According to DFT (PBEsol), hexagonal lanthanum oxide (P-3m1) (remark: without LO-TO splitting) has a highest Γ-point phonon frequency of 439 cm⁻¹. Measurements on it find a highest zone-centre phonon of 408 cm⁻¹ (single crystal, Raman spectroscopy). According to HSE06 hybrid DFT, La<sub>6</sub>GeTe<sub>3</sub>S<sub>2</sub> (C2/m) (+2.4% strain along the [010] axis, no transverse cell relaxation) has a N(E) within ~0.4 eV of E<sub>F</sub> of 0.376 states/eV per atom, an elastic strain energy of 5.815 meV per atom and a σ (uniaxial, tension positive) of 2.467 GPa. According to r2SCAN meta-GGA, MnH2 (I4/mmm) (remark: not the ground state) has a N(E) within ~0.4 eV of E<sub>F</sub> of 0.257 states/eV per atom and a maximum local spin moment of 3.695 Bohr magnetons. At the DFT (PBEsol) level, Ni<sub>7</sub>Ir (Fm-3m) shows a N(E) within ~0.2 eV of E<sub>F</sub> of 1.771 states/eV per atom, a degree of spin polarisation around E<sub>F</sub> of -49.33 % and a maximum local spin moment of 0.834 Bohr magnetons. At the BLYP level, In<sub>2</sub>Au<sub>6</sub>Pd (C2/m) shows a computed band-gap energy of 0.00 eV. At the HSE06 hybrid DFT level, Cd3Al2S5Se (R3) shows a computed smallest valence-to-conduction band gap at the same k-point of 3.007 eV. According to DFT (PBEsol), PdPt<sub>2</sub>CoSi<sub>4</sub> (Pm) (remark: doubtful: the average over energy may be far from the value at the Fermi level itself, and can even change the other way) has a N(E) within ~0.2 eV of E<sub>F</sub> of 0.253 states/eV per atom. At the DFT (PBEsol) level, Al<sub>6</sub>NiPtTi<sub>4</sub> (Imm2) shows a cell volume per atom of 14.9 Å³ per atom.